DFT results

At the GW (G0W0 from PBE) level, BiTaO4 (bismuth tantalate) (Cmmm) (initially P2/m) shows a computed smallest direct gap of 2.763 eV. When BiTaO4 (P-1) is measured, the band gap is 2.77 eV (powder, UV-visible diffuse reflectance). According to DFT (LDA), Pb3TiZr2O9 (Cmmm) (at 3 GPa) has a computed smallest direct gap of 2.395 eV. According to DFT-PBEsol, ordered Hf0.5Zr0.5C (R-3m) (ε_biax = +1% in the (0001) plane) has an ε_zz (z normal to the (0001) plane) of -0.578 %. At the DFT (LDA) level, ordered Sc0.5In0.5N (P-3m1) shows an orientationally averaged effective hole mass (harmonic average) of 0.414 m0. At the PET-OMat-S (machine-learned potential) level, CoCu (P63/mmc) shows a mean atomic volume of 11 Å3/atom. According to SevenNet-l3i5+D3(BJ) (machine-learned potential), HfO2 (hafnium oxide) (P3221) (remark: doubtful) has a ΔE_f of -3.2 eV/atom. Experimentally, HfO2 (P21/c) has a formation enthalpy of -1145 kJ/mol (298 K, Barin thermochemical tables). According to DFT-r2SCAN, GeIr2Ni6Si3 (Pm) has a ΔE_f of -0.5 eV/atom. According to DFT-PBE, L12 AuCu3 has a density of states N(E) averaged over approximately E_F ± 0.2 eV of 0.273 states/eV per atom. According to DFT-r2SCAN, Ca2MnO8Ti2 (C2/m) (ε_biax = -1% in the (001) plane) has a maximum site-projected spin moment of 2.501 Bohr magnetons. At the PBE+D3(BJ) level, O4Pb3Zn (I4mm) (remark: without LO-TO splitting) shows a highest Γ-point phonon frequency of 516 cm⁻¹. At the optB88-vdW level, Ge3Si2Sn (Imm2) (-0.5% [001] uniaxial strain) shows a mean atomic volume of 24 Å3/atom. At the PBE+D3(BJ) level, ordered TiSe1.5Te0.5 (P3m1) shows a ΔE_f of -0.9 eV/atom. According to rev-vdW-DF2, S4SnW (P-3m1) has a ΔE_f of -0.4 eV/atom. According to SevenNet-0 (machine-learned potential), C4HfTi2W (C2/m) (under +5.4% shear between [100] and [010]) has a strain energy of 15.10 meV per atom and a shear stress τ of 8.671 GPa. According to PET-MAD-S 1.6 (machine-learned potential), LiO6RbTa2 (Amm2) (ε_biax = -2% in the (001) plane) has a strain energy of 11.39 meV per atom and an average in-plane stress (tensile positive) of -7.298 GPa. According to revPBE, InO3Sc (R32) (+2% biaxial strain in (0001), no Poisson relaxation) has a m_e* of 0.35 m0. According to GW (G0W0 from PBE), Na3As (sodium arsenide) (Fm-3m) has a computed smallest direct gap of 0.864 eV. At the DFT (LDA) level, corundum V2O3 (R-3c) (+1.5% biaxial strain in the (0001) plane, other dimensions held) shows a maximum site-projected spin moment of 0.946 Bohr magnetons. In the lab, unstrained V2O3 (R-3c) shows an ordered moment of 1.2 μB (for V). At the DFT-PBE level, AgCd2CCl (P4/mmm) shows a mean atomic volume of 19 Å3/atom. According to GW (G0W0 from PBE), ordered Mg0.5Zn0.5O (P3m1) (+3.6% biaxial strain in (0001), no Poisson relaxation) has a computed electronic band gap of 3.0 eV. Measurements on Mg0.5Zn0.5O (alloy) find a band gap of 4.5 eV (film, metastable solid solution). At the GFN1-xTB (tight binding) level, B3 aluminum phosphide (-0.8% [110] uniaxial strain) shows a strain energy of 0.420 meV per atom and a uniaxial normal stress (compression negative) of -0.813 GPa. At the mBJ level, As6GaIn5 (Pm) shows a computed electronic band gap of 0.3 eV. At the EAM (force field) level, AlCu (R-3m) (-1.2% [0001] uniaxial strain) shows a strain energy of 1.224 meV per atom and a uniaxial normal stress (compression negative) of -2.535 GPa. At the DFT-PBEsol level, Pb2Ge2Se2TeS (P4/mmm) (on the lattice of Pb2Sn2Se2TeS) shows an average nearest-neighbor distance ⟨d_NN⟩ of 2.946 Å and a ⟨d⟩ from the Ge site to its 6 NNs of 3.035 Å.